{"compound": "pyrite-type magnesium peroxide", "method": "DFT (r2SCAN)", "bulk modulus [GPa]": 143}
{"compound": "Be1 Pa1 Rh3", "space_group": "Pm-3m", "method": "DFT (r2SCAN)", "bulk modulus [GPa]": 201}
{"compound": "N2 O1 Ta1 Y1", "space_group": "Ama2", "method": "DFT (r2SCAN)", "bulk modulus [GPa]": 200}
{"compound": "neodymium oxytelluride", "space_group": "I4/mmm", "method": "DFT (r2SCAN)", "bulk modulus [GPa]": 78}
{"compound": "NdCuOSe", "space_group": "P4/nmm", "method": "DFT (r2SCAN)", "bulk modulus [GPa]": 86}
{"compound": "ScBeAlC2", "space_group": "P3m1", "method": "DFT (r2SCAN)", "bulk modulus [GPa]": 184}
{"compound": "A-lanthana", "method": "DFT (r2SCAN)", "bulk modulus [GPa]": 122, "expt.": "bulk modulus 113 GPa (powder, high-pressure equation of state)"}
{"compound": "hexagonal Y2O2S", "space_group": "P-3m1", "method": "DFT (r2SCAN)", "bulk modulus [GPa]": 127}
{"compound": "Be1 K2 O2", "space_group": "P21/c", "method": "DFT (r2SCAN)", "bulk modulus [GPa]": 40}
{"compound": "Mg1 O2 Ti1", "space_group": "P63/mmc", "method": "DFT (r2SCAN)", "bulk modulus [GPa]": 209}
{"compound": "Na1 Pd4 Sr1", "space_group": "Cmmm", "method": "DFT (LDA)", "bulk modulus [GPa]": 81}
{"compound": "Zr3Al5Sn2", "space_group": "Cmmm", "method": "DFT (r2SCAN)", "bulk modulus [GPa]": 101}
{"compound": "Cu1 Pd1 Pt1", "space_group": "P3m1", "method": "DFT (r2SCAN)", "bulk modulus [GPa]": 207}
{"compound": "Al1 C1 O1 Sc1", "space_group": "R-3m", "method": "DFT (r2SCAN)", "bulk modulus [GPa]": 185}
{"compound": "layered hexagonal MgMoN2", "method": "DFT (r2SCAN)", "bulk modulus [GPa]": 264}
{"compound": "bismuth magnesium titanate", "space_group": "R3", "method": "DFT (r2SCAN)", "bulk modulus [GPa]": 99}